wurtzite CdS | GGA-PBEsol | computed bandgap energy: 1.1 eV; vs experiment: band gap 2.42 eV (wurtzite, at Γ)
BiF3 (Fm-3m) | GGA-PBEsol | computed bandgap energy: 4.1 eV
RuNi (R-3m) | optB88-vdW | computed bandgap energy: 0.0 eV
C1b MnPtSn, +2% biaxial strain in the (111) plane | GGA-PBE | computed bandgap energy: 0.0 eV
LiNbSe₃ (R-3c) | GGA-PBE | computed bandgap energy: 0.0 eV
WMoSe₂Te₂ (P3m1), +2.25% shear strain between [11-20] and [0001] | GW (G₀W₀@PBE) | computed bandgap energy: 0.9 eV
CaSnF₄ (P4/nmm), on the lattice of CaPbF4 | PBE+D3(BJ) | computed bandgap energy: 3.5 eV
Ge₂VSbTe₅ (P3m1), +1.6% biaxial strain in the (0001) plane, other dimensions held | r²SCAN | computed bandgap energy: 0.0 eV
Ge₄SSe₃ (Pm), -2.25% uniaxial strain along [010], other dimensions held | HSE06@PBE (remark: doubtful: the step to a band edge, which was taken from another method's bands, may not hold here) | computed bandgap energy: 0.9 eV; vs experiment: GeS0.25Se0.75 (alloy, Pnma): band gap 1.27 eV (nanostructure, diffuse reflectance)
SnGeO₄ (Cmmm) | HSE | computed bandgap energy: 2.0 eV
SnSi₃C₂Ge₂ (P3m1) | rSCAN | computed bandgap energy: 0.0 eV
SrFeO₂ (P4/mmm), spins ferromagnetic | HSE | computed bandgap energy: 0.0 eV